Bi₂Se₂Te, S(Se) defect (3-fold site) in a sheet, 25% S | sX-LDA (remark: doubtful) | electron affinity χ: 4.74 eV
NaCuF₃(1 0 0) surface in No. 62, 11.1 Å film | TASK | largest atomic spin magnetic moment: 0.774 μ_B
SrBi2HfO6 in R3, As substituting for Bi (site 2 of 2), 1 in 6 | HSE | theoretical largest energy gap near the Fermi level: 3.682 eV | theoretical energy of the lowest unoccupied state relative to the highest occupied state: 3.682 eV
Ba₃SnO in No. 74, P(O) defect, 12.5% P | GGA-PBEsol | lattice parameter a: 7.696 angstrom | length of lattice vector b: 10.93 angstrom | lattice constant c: 7.745 angstrom | average distance from the impurity site to the 6 nearest atoms: 2.947 angstrom | change in cell volume per atom: 4.059 %
Ga₂SeTe₂ in No. 9 | PET-MAD-S 1.6 (machine-learned potential) | Hill shear modulus: 18.73 GPa | Hill Young's modulus EH: 45.49 GPa | Poisson's ratio from the Hill-averaged bulk and shear moduli: 0.214 | polycrystalline longitudinal sound velocity: 3.139 km s⁻¹ | vt (polycrystal): 1.893 km s⁻¹ | ΘD (elastic): 200.4 K
α-cristobalite SiO₂(1 0 1) surface, 4.1 Å film | HISS | theoretical minimum vertical band gap: 8.406 eV [experiment: bulk SiO2 (P42/mnm): optical gap 8.75 eV (single crystal, 290 K, optical absorption threshold)]
Zr₅CoPb₃ in No. 193 | r2SCAN+rVV10 | DOS near EF (about ±0.4 eV): 0.825 states/eV per atom
CoPtNi₃Al₃ in No. 99 | AM05 | DOS near EF (about ±0.4 eV): 0.715 states/eV per atom
Cu8Si in I4/mmm, (101) surface, 13.1 Å film | r²SCAN | WF: 4.49 eV
Be17Hf2 in R-3m | r²SCAN | lattice parameter a: 7.468 angstrom | lattice constant c: 10.89 angstrom [experiment: a = 7.499 Å (Th2Zn17 type)]
Ga3Al2AsNP3 in C2221 | PET-OMAD-S (machine-learned potential) | polycrystalline longitudinal sound velocity: 6.063 km s⁻¹ | vt (polycrystal): 3.297 km s⁻¹ | ΘD (elastic): 415.5 K
Ti₂TaMo₆(0 0 1) surface in No. 12, 8.2 Å film | rev-vdW-DF2 (remark: doubtful: it includes the strain energy of another functional's geometry) | surface energy γ: 3.09 J m-2
PdNi₅Se₈ in No. 119 | MGGAC | DOS near EF (about ±0.4 eV): 0.573 states/eV per atom
TiNi4 in I4/m | MEAM (force field) | elastic modulus C44: 84.35 GPa | Poisson's ratio from the Hill-averaged bulk and shear moduli: 0.273 | polycrystalline longitudinal sound velocity: 5.849 km s⁻¹ | vt (polycrystal): 3.269 km s⁻¹ | ΘD (elastic): 475.8 K
Y₃ZnGa₃Ge₂ in No. 189 | PET-OMAD-S (machine-learned potential) (remark: without LO-TO splitting) | highest phonon wavenumber at q = 0 (without LO–TO splitting): 209 cm^-1
Pd₄BiP in No. 8 | SCAN+rVV10 (remark: doubtful: it includes the strain energy of another functional's geometry) | formation energy: -0.31 eV/atom